WSeTe (P-6m2) was studied in PBE+D3(BJ), where its single-crystal elastic constant C33 equals 70.85 GPa and its single-crystal elastic constant C44 equals 27.30 GPa.
monoclinic Zn2CdMgO4 (Pm, no. 6) (+2.4% [010] uniaxial strain) was studied in PET-OMAD-S (machine-learned potential), where its E(ε) − E(0) equals 2.067 meV atom⁻¹ and its σ (uniaxial, tension positive) equals 2.126 GPa.
Within PBE, monoclinic MoRb2O4 (+3% [100] uniaxial strain) is found to have a distance from oxygen to the furthest atom in its first coordination sphere of 1.787 Å and an average Poisson strain of -0.868 %.
tetragonal ZnCdTe2 (P-4m2, no. 115) (with the lattice vectors of HgZnTe2) was studied in PET-OMat-S (machine-learned potential), where its G_H equals 16.96 GPa, its E_Hill equals 44.11 GPa, its single-crystal elastic constant C11 equals 62.40 GPa, its single-crystal elastic constant C12 equals 17.00 GPa, its single-crystal elastic constant C13 equals 30.10 GPa and its single-crystal elastic constant C33 equals 51.71 GPa.
rhombohedral Pt3InAgO8 (R3m, no. 160) was studied in PBEsol, where its electron effective mass m* equals 0.53 mₑ.
In the lab, unstrained ZnTe (zinc blende, F-43m) shows a highest zone-centre phonon of 177 cm⁻¹ (single crystal, 300 K, off-resonance Raman). ZnTe ((001) plane strained biaxially by -0.5%) was studied in PBE (remark: without LO-TO splitting), where its ω_max(Γ) equals 174 cm^-1.
Experiment gives unstrained Na2CO3 (C2/m) a refractive index of 1.535 (powder). Within PBE, Na2CO3 (C2/m) (+3% biaxial strain in the (010) plane) is found to have an average high-frequency dielectric constant of 2.293 and a mean long-wavelength refractive index of 1.514.
Within MACE-MPA-0 (machine-learned potential), BaSrSnZrO6 (F-43m) is found to have a formation energy of -2.87 eV atom⁻¹.
tetragonal WFeSr3O7 (I4mm, no. 107) was studied in SevenNet-l3i5 (machine-learned potential), where its G_H equals 55.81 GPa, its E_Hill equals 143.5 GPa, its single-crystal elastic constant C11 equals 222.3 GPa, its single-crystal elastic constant C12 equals 70.64 GPa, its single-crystal elastic constant C13 equals 73.91 GPa and its single-crystal elastic constant C33 equals 143.6 GPa.
Within revPBE, rock-salt NbC (with the lattice vectors of NbN) is found to have an electronic DOS in a window of about ±0.2 eV centered on the Fermi energy of 0.355 states/eV per atom and a Fermi-surface average of v_F of 8.277 10⁵ m/s.
orthorhombic TiZrO4 (Cmmm, no. 65) was studied in PBE, where its volume per atom equals 11.8 A^3/atom.
In experiments on Mg0.5Zn0.5O (alloy), the band gap is 4.5 eV (film). Within LDA, trigonal ZnMgO2 (P3m1, no. 156) (-1.5% [11-20] uniaxial strain) is found to have a computed VBM–CBM gap of 1.70 eV.
Ga3InO6 (Cm) was studied in PBE, where its lattice parameter a equals 12.78 Å, its lattice parameter b equals 3.173 Å, its lattice parameter c equals 6.002 Å, its mass per unit volume equals 5.878 g/cm3, its average distance from each atom to its closest neighbor equals 1.908 Å and its lattice parameter β (conventional cell) equals 102.9 deg.
Within PBEsol, tetragonal Cu5Ni (P4/mmm, no. 123) is found to have an electronic DOS in a window of about ±0.2 eV centered on the Fermi energy of 0.464 states/eV per atom.
triclinic Zr3HfO8 (P1, no. 1) (-3% [001] uniaxial strain) was studied in PBE, where its E(ε) − E(0) equals 6.603 meV atom⁻¹ and its σ (uniaxial, tension positive) equals -5.367 GPa.
monoclinic Sn2Cu3Ag3 (Pm, no. 6) was studied in PET-OMat-S (machine-learned potential), where its formation energy equals 0.04 eV atom⁻¹.